DFT results

formula & symmetry & case & method & remark & result & experiment \\
\hline
Ba$_{2}$Mg$_{4}$Bi$_{3}$Sb & P3m1, No. 156 & - & DFT (r2SCAN) & - & volumetric mass density 5.50 g cm⁻³; ΔE vs. competing phases 1 meV/atom; crystal binding energy relative to isolated atoms 2.87 eV per atom & - \\
AgTe$_{4}$(01$\bar{1}$8) surface & R$\bar{3}$m, No. 166 & - & r²SCAN+rVV10 & - & surface energy per unit area 0.40 J/m² & - \\
Nb$_{5}$O$_{8}$F$_{7}$ & C2/m, No. 12 & - & r²SCAN+rVV10 & - & maximum directional plasma frequency ω$_{p}$,max 3.30 eV & - \\
ZrSn$_{2}$O$_{6}$ & Pca2$_{1}$, No. 29 & - & DD-RSH-CAM with spin-orbit coupling & - & calculated difference between the lowest direct and fundamental band gaps (E$_{dir}$ − E$_{g}$) in DD-RSH-CAM 0.00 eV & - \\
BiAl2Sn3P2Se4S8I & P1, #1 & - & r²SCAN+rVV10 & - & E$_{form}$ -0.54 eV per atom & - \\
Li$_{2}$Y$_{4}$Sc$_{2}$N$_{7}$ & R$\bar{3}$m, No. 166 & - & DFT (r2SCAN) & - & E$_{form}$ -1.62 eV per atom & - \\
CuNbO$_{3}$F & P$\bar{1}$, No. 2 & - & r²SCAN+U & without scattering by spins & lattice thermal conductivity along the a axis at room temperature from the Boltzmann transport equation with r2SCAN+U 6.91 W/mK; κ$_{lat}$,b (300 K, BTE, r²SCAN+U) 4.84 W/mK; lattice thermal conductivity along the c axis at room temperature (BTE, r2SCAN+U) 7.94 W/mK; lattice thermal conductivity along the most conductive direction at room temperature (BTE, r2SCAN+U) 8.41 W/mK; κ$_{l}$,avg (300 K, isotopically pure, BTE, r²SCAN+U) 6.63 W/mK & - \\
mercury sulfide (HgS) & P6$_{3}$/mmc, No. 194 & - & r²SCAN+D4 & - & volume 25.5 A^3/atom & HgS (F-43m): volume = 25.05 Å³/atom (diffraction) \\
Si$_{3}$C$_{2}$S$_{2}$ & P4$_{2}$/nmc, No. 137 & - & r²SCAN+D4 & - & volume 14.5 A^3/atom & - \\
copper niobate (CuNb$_{2}$O$_{6}$) & I222, No. 23 & - & r²SCAN+U & - & E$_{form}$ -2.49 eV per atom & - \\
GeSb$_{4}$Se$_{4}$ & P$\bar{3}$m1, No. 164 & - & rev-vdW-DF2 & - & volumetric mass density 5.95 g cm⁻³; ΔE vs. competing phases 9 meV/atom; electronic density of states at the Fermi level N(E$_{F}$) 0.02 per eV per atom & - \\
K$_{2}$Ni$_{2}$O$_{3}$ & I2$_{1}$3, No. 199 & - & r²SCAN+U & - & E$_{form}$ -1.12 eV per atom & - \\
MgBe$_{2}$O$_{3}$ & Cmc2$_{1}$, No. 36 & - & hybrid DFT (HSE06) & - & E$_{form}$ -2.79 eV per atom & - \\
Cs6Cr7Te10 & Amm2 & temperature: 300 & DFT (r2SCAN) & without scattering by spins & lattice contribution to the thermal conductivity at room temperature, maximized over direction (Boltzmann equation, r2SCAN functional) 0.49 W/mK; lattice contribution to the thermal conductivity at room temperature (directional average, single isotope per element, r2SCAN + BTE) 0.40 W/mK; r2SCAN-BTE κ$_{l}$ ∥ a at room temperature 0.44 W/mK; b-axis κ$_{l}$ at room temperature obtained by solving the BTE with the r²SCAN functional 0.25 W/mK; c-axis phonon thermal conductivity κ$_{ph}$ at room temperature (Boltzmann transport equation, r²SCAN meta-GGA) 0.49 W/mK & - \\
ScGaTi$_{2}$Sn$_{2}$Nb$_{2}$O$_{16}$ & P2, No. 3 & - & DFT (r2SCAN) & - & elastic shear modulus 78 GPa; Young's modulus 206 GPa & - \\
Mg4HfN4 & I-4 & - & DFT (r2SCAN) & - & electron density-of-states effective mass 0.42 m_0; hole density-of-states effective mass 15.36 m_0; smallest splitting between the lowest and next conduction bands near the conduction band minimum 3.06 eV; effective electron mass m$_{n}$* in the direction of lowest mass 0.41 m_0; electron effective mass in the heaviest direction 0.43 m_0; absolute CBM offset between spin channels 0.00 eV & - \\